First-principles data

At the PBEsol+D3 level, cubic perovskite CsHgCl₃ (uniaxially strained by +1.5% along [110]) shows a volume per atom of 29.6 Å³/atom. When unstrained CsHgCl3 (Pm-3m) is measured, the volume is 32.20 Å³/atom (diffraction).
At the MACE-MPA-0 (machine-learned potential) level, orthorhombic zirconium silicate (Cmc2₁) shows an enthalpy of formation of -3.06 eV atom⁻¹. In the lab, ZrSiO4 (zircon, I41/amd) shows a formation enthalpy of -2034.2 kJ/mol, or -3.5138 eV/atom (298 K).
At the EAM (force field) level, Pt2NiCu3 (P-3m1) (+1% biaxial strain in the (0001) plane) shows a strain energy per atom of 2.024 meV atom⁻¹ and a half-trace of the in-plane stress tensor (compression negative) of 2.536 GPa.
According to WC, A15 V₃Al has an enthalpy of formation of -0.13 eV atom⁻¹.
According to PET-OMat-S (machine-learned potential), trigonal ordered ZrS₀.₅Se₁.₅ (P3m1) (remark: doubtful: it includes the strain energy of another functional's geometry) has an enthalpy of formation of -1.23 eV atom⁻¹.
According to DFT (PBE), tetragonal W₄CS (I4̄m2) has a volume per atom of 14.1 Å³/atom.
According to DFT (PBE), tetragonal magnesium calcium tin sulfide (Mg₂CaSn₂S₅) (I4/mmm) has an enthalpy of formation of -1.10 eV atom⁻¹.
At the DFT (PBEsol) level, tetragonal scandium zinc indium carbide (Sc₆ZnInC₂) (P4/mmm) (using the Lu₆ZnInC₂ cell parameters) shows a density of electronic states g(E) within roughly 0.2 eV on either side of the Fermi level of 0.798 states/eV per atom.
According to DFT (r2SCAN), monoclinic ordered Hf₀.₇₅Ti₀.₂₅N (P2₁/m) has a volume per atom of 11.1 Å³/atom.
According to DFT (PBEsol), tetragonal intermetallic FeCo₃ (P4/mmm) (remark: doubtful: it includes the strain energy of another functional's geometry) has an energy relative to the Pmm2 phase of -16.94 meV atom⁻¹.
According to r²SCAN+rVV10, orthorhombic PbSi₃C₂Ge₂ (Cmm2) (uniaxially strained by -3% along [001]) has a density of electronic states g(E) within roughly 0.2 eV on either side of the Fermi level of 0.254 states/eV per atom.
At the DFT (PBEsol) level, wurtzite magnesium telluride shows an electron effective mass of 0.16 m_0.
According to MACE-MPA-0 (machine-learned potential), monoclinic LiAgTaNbO₆ (C2) has an enthalpy of formation of -2.35 eV atom⁻¹.
At the DFT (PBEsol) level, orthorhombic CrW₂CN₂ (Amm2) (uniaxially strained by -1% along [100]) shows a distance from carbon to the furthest atom in its first coordination sphere of 2.154 angstrom and an average lateral strain of 0.204 %.
According to PBE+U, MnGa2O4 (Fd-3m) has a net magnetic moment μ of 0.00 Bohr magnetons per atom.
According to revPBE, Cd4MnSe5 (R3m) (at 4 GPa) has a net magnetic moment μ of 0.50 Bohr magnetons per atom.
At the DFT (PBEsol) level, rock-salt magnesium selenide (Fm3̄m) shows a transverse elastic wave velocity in the polycrystal of 3.245 km/s and a θD from the mean sound velocity of 392.5 K.
At the GLLB-SC level, a sheet of Bi2Sb4Se6Te3 shows a hole effective mass mh* harmonically averaged over directions of 0.964 m_0.
At the DFT (PBE) level, orthorhombic titanium niobium oxide (TiNbO₄) (Pca2₁) ((100)-plane biaxial strain: -1.2%) (remark: doubtful) shows a density of electronic states g(E) within roughly 0.4 eV on either side of the Fermi level of 0.519 states/eV per atom and a spin polarization near the Fermi level of 40.35 %.
At the DFT (PBEsol) level, cubic strontium manganese iron oxide (Sr₂MnFeO₆) (Fm3̄m) (at 2.5 GPa) shows a net magnetic moment μ of 0.69 Bohr magnetons per atom.
According to DFT (PBEsol), tetragonal PZT 50/50 (I4mm) (+1.5% (001) biaxial strain, out-of-plane dimension fixed) (remark: without LO-TO splitting) has a highest phonon wavenumber at q = 0 (without LO–TO splitting) of 776 cm^-1.
According to DFT (r2SCAN), monoclinic titanium vanadium boride (Ti₃VB₄) (Pm) (+3% (001) biaxial strain, out-of-plane dimension fixed) has a density of electronic states g(E) within roughly 0.2 eV on either side of the Fermi level of 0.505 states/eV per atom.
At the DFT (r2SCAN) level, CaSb2TiS6 (R3) (remark: doubtful: it includes the strain energy of another functional's geometry) shows an enthalpy of formation of -1.02 eV atom⁻¹.
At the GFN1-xTB (tight binding) level, rutile TiO2 (P42/mnm) (-0.8% uniaxial strain along [001]) shows a volume per atom of 9.2 Å³/atom. When unstrained TiO2 (P42/mnm) is measured, the volume is 10.38 Å³/atom (diffraction).